{"compound": "H3GaNF3", "space_group": "C2", "method": "GW (G0W0@HSE06)", "calculated widest gap near the Fermi level [eV]": 10.14, "calculated gap between filled and empty levels [eV]": 10.14}
{"compound": "AlBAs2", "space_group": "P-4m2", "system": "C atom occupying a B lattice site, on 1 of 8 sublattice sites", "method": "HSE06", "calculated widest gap near the Fermi level [eV]": 0.231, "calculated gap between filled and empty levels [eV]": 0.000}
{"compound": "CsYIn2Cl6", "space_group": "R3", "system": "Hg substituting for In (site 2 of 2), 1 in 6", "method": "HSE06", "calculated widest gap near the Fermi level [eV]": 2.825, "calculated gap between filled and empty levels [eV]": 0.942, "net spin moment of the cell [μB]": 1, "largest spin moment on one atom [μB]": 0.434}
{"compound": "Pb2TiSnO6", "space_group": "R3", "system": "Bi substituting for Pb (site 2 of 2), 1 in 8", "method": "r2SCAN", "calculated widest gap near the Fermi level [eV]": 2.658, "calculated gap between filled and empty levels [eV]": 0.000}
{"compound": "Ga2BAs3", "space_group": "I-4m2", "method": "HSE06", "calculated widest gap near the Fermi level [eV]": 1.478, "calculated gap between filled and empty levels [eV]": 1.478}
{"compound": "SrAl4O7", "space_group": "C2/c", "system": "Rb atom occupying a Sr lattice site, on 1 of 4 sublattice sites", "experiment": "SrAl4O7 (C2/c): optical gap = 5.11 eV (powder, doped with 15% Dy3+, combustion synthesis, UV absorption)", "method": "HSE06", "calculated widest gap near the Fermi level [eV]": 3.992, "calculated gap between filled and empty levels [eV]": 1.884, "net spin moment of the cell [μB]": 1, "largest spin moment on one atom [μB]": 0.583}
{"compound": "wolframite-type InVO4", "space_group": "P2/c", "system": "Zr atom occupying a vanadium lattice site, on 1 of 4 sublattice sites", "method": "HSE06", "calculated widest gap near the Fermi level [eV]": 1.897, "calculated gap between filled and empty levels [eV]": 1.897, "net spin moment of the cell [μB]": 1, "largest spin moment on one atom [μB]": 0.481}
{"compound": "Ga2Al4P3Sb3", "space_group": "Pm", "system": "neutral P interstitial, 48-atom cell", "method": "r2SCAN", "calculated widest gap near the Fermi level [eV]": 0.551, "calculated gap between filled and empty levels [eV]": 0.000}
{"compound": "WMo3S3Te5", "space_group": "Pm", "system": "neutral S-on-Te antisite (site 2 of 5), 24-atom cell", "method": "SCAN+rVV10", "calculated widest gap near the Fermi level [eV]": 0.671, "calculated gap between filled and empty levels [eV]": 0.671}
{"compound": "titanite-type CaGe2O5", "space_group": "C2/c", "system": "Se substituting for Ge (6-fold site), 1 in 8", "method": "PBEsol+D3", "calculated widest gap near the Fermi level [eV]": 2.597, "calculated gap between filled and empty levels [eV]": 2.597}
{"compound": "Sb6S2Te7", "space_group": "P-1", "system": "neutral Te vacancy (site 2 of 4), 30-atom cell", "method": "rVV10", "calculated widest gap near the Fermi level [eV]": 0.279, "calculated gap between filled and empty levels [eV]": 0.279}
{"compound": "scheelite-type SrMoO4", "space_group": "I41/a", "system": "Cd atom occupying a Mo lattice site, on 1 of 4 sublattice sites", "method": "HSE12", "remark": "doubtful", "calculated widest gap near the Fermi level [eV]": 3.823}
{"compound": "CdZn3S2Se2", "space_group": "P-4m2", "system": "Te substituting for S, 1 in 8", "method": "r2SCANh", "calculated widest gap near the Fermi level [eV]": 2.217, "calculated gap between filled and empty levels [eV]": 2.217}
{"compound": "Zn8SeTe7", "space_group": "Cm", "system": "neutral Te vacancy (site 4 of 5), calculated in a cell of 32 atoms", "method": "evGW@r2SCAN", "calculated widest gap near the Fermi level [eV]": 2.087, "calculated gap between filled and empty levels [eV]": 2.087}
{"compound": "Na2AgSbBr6", "space_group": "R3", "system": "I substituting for Br (site 1 of 2), 1 in 24", "method": "DD-RSH-CAM", "calculated widest gap near the Fermi level [eV]": 3.568, "calculated gap between filled and empty levels [eV]": 3.568}
{"compound": "Cd2HgSeTe2", "space_group": "P3m1", "method": "HISS", "calculated widest gap near the Fermi level [eV]": 0.643, "calculated gap between filled and empty levels [eV]": 0.643}
{"compound": "Ta2W2O11", "space_group": "R-3m", "system": "vanadium atom occupying a Ta lattice site, on 1 of 4 sublattice sites", "method": "DD-r2SCANH", "calculated widest gap near the Fermi level [eV]": 3.614, "calculated gap between filled and empty levels [eV]": 3.614}
{"compound": "Cs2HfBrI5", "space_group": "I4mm", "system": "Rb atom occupying a Cs lattice site, on 1 of 8 sublattice sites", "method": "DSH", "calculated widest gap near the Fermi level [eV]": 4.210, "calculated gap between filled and empty levels [eV]": 4.210}
{"compound": "Rb2CN2", "space_group": "C2/m", "system": "neutral Rb vacancy, 35-atom cell", "method": "HSE06", "calculated widest gap near the Fermi level [eV]": 3.838, "calculated gap between filled and empty levels [eV]": 0.000, "net spin moment of the cell [μB]": 1, "largest spin moment on one atom [μB]": 0.046}
{"compound": "SrCaSiO4", "space_group": "P21/m", "system": "Al atom occupying a Si lattice site, on 1 of 4 sublattice sites", "method": "HSE06", "calculated widest gap near the Fermi level [eV]": 4.169, "calculated gap between filled and empty levels [eV]": 1.970, "net spin moment of the cell [μB]": 1, "largest spin moment on one atom [μB]": 0.725}
{"compound": "In4Ga4Se7Te", "space_group": "P1", "system": "Tl substituting for In (site 1 of 4), 1 in 8", "method": "r2SCAN+D3(BJ)", "calculated widest gap near the Fermi level [eV]": 0.758, "calculated gap between filled and empty levels [eV]": 0.758}
{"compound": "orthorhombic BaTiO3", "system": "neutral Ti-on-Ba antisite, calculated in a cell of 30 atoms", "experiment": "undoped BaTiO3 (P4mm): band gap = 3.25 eV", "method": "PBEsol", "remark": "doubtful: the moment doesn't fit the electron count, so bands are partly filled on this k-mesh", "calculated widest gap near the Fermi level [eV]": 2.205, "calculated gap between filled and empty levels [eV]": 0.000}
{"compound": "InGa3As2Sb2", "space_group": "Cmm2", "system": "Ge atom occupying an As lattice site, x_Ge = 12.5%", "method": "HSE06", "calculated widest gap near the Fermi level [eV]": 0.254, "calculated gap between filled and empty levels [eV]": 0.000}
{"compound": "beta-ZnP2", "system": "Be atom occupying a Zn lattice site (site 1 of 2), on 1 of 8 sublattice sites", "experiment": "undoped ZnP2 (beta, monoclinic, P21/c): band gap = 1.6 eV (exciton optical spectroscopy)", "method": "HSE06", "calculated widest gap near the Fermi level [eV]": 1.527, "calculated gap between filled and empty levels [eV]": 1.527}